Computed values

Formula & Space group & System & Theory & Remark & Result & expt. \\
\hline
FeIr$_2$In$_7$ & No. 42 & - & PBE & - & heat of formation 0.0 eV per atom & - \\
HfTiSi$_2$ & No. 38 & at the lattice parameters of HfTiGe$_2$ & PBEsol+SOC & - & electronic DOS in a window of about ±0.2 eV centered on the Fermi energy 0.524 states/eV per atom; average Fermi velocity 3.773 10⁵ m/s & - \\
HfWO$_5$ & No. 107 & - & PBE & - & CBM effective mass 0.46 m₀ & - \\
Sn$_7$Ge$_3$Pb$_2$ & No. 156 & - & MACE-MPA-0 (machine-learned potential) & - & average volume per atom 34 Å3/atom & - \\
SiGe & No. 156 & +3.6% (0001) biaxial strain, out-of-plane dimension fixed & B3PW91 & - & computed lowest direct band-gap energy E$_{dir}$ 1.201 eV & - \\
SrCaO2 & R-3m & +2.4% uniaxial strain along [0001] & LDA & - & energy relative to the unstrained structure 4.741 meV atom⁻¹; applied uniaxial stress (σ > 0 for tension) 4.391 GPa & - \\
InS & Pnnm & - & MACE-MPA-0 (machine-learned potential) & doubtful: it relaxed to a cell whose proportions differ from the given one's by over 8% & average volume per atom 25 Å3/atom & volume 23.29 Å³/atom (diffraction) \\
MgCd$_3$Te$_4$ & No. 156 & - & MACE-MPA-0 (machine-learned potential) & - & C$_{44}$ 10.06 GPa & - \\
L12 TiPd$_3$ & - & - & PBEsol & - & Poisson's ratio (Voigt–Reuss–Hill average) 0.289; polycrystalline longitudinal elastic wave velocity v$_l$ 5.718 km/s; transverse wave speed c$_T$ in a polycrystalline solid 3.115 km/s; elastic-constant Debye temperature T$_D$ 424.7 K & - \\
Pb$_4$SSe$_3$ & No. 25 & initial symmetry Pmm2 & LDA & - & VRH shear modulus G 31.32 GPa; Young's modulus (Voigt–Reuss–Hill average) 79.13 GPa; Poisson's ratio (Voigt–Reuss–Hill average) 0.264; polycrystalline longitudinal elastic wave velocity v$_l$ 3.364 km/s; transverse wave speed c$_T$ in a polycrystalline solid 1.906 km/s; elastic-constant Debye temperature T$_D$ 211.8 K & - \\
Ni$_2$SSe & No. 99 & - & LDA & doubtful: it relaxed to a cell whose proportions differ from the given one's by over 8% & VRH shear modulus G 35.67 GPa; Young's modulus (Voigt–Reuss–Hill average) 91.89 GPa; C$_{11}$ 133.0 GPa; C$_{12}$ 66.90 GPa; C$_{13}$ 44.13 GPa; C$_{33}$ 93.27 GPa & - \\
LiBaAs & No. 187 & +1.2% (0001) biaxial strain & GW (G0W0@PBEsol) & - & computed lowest direct band-gap energy E$_{dir}$ 1.029 eV & - \\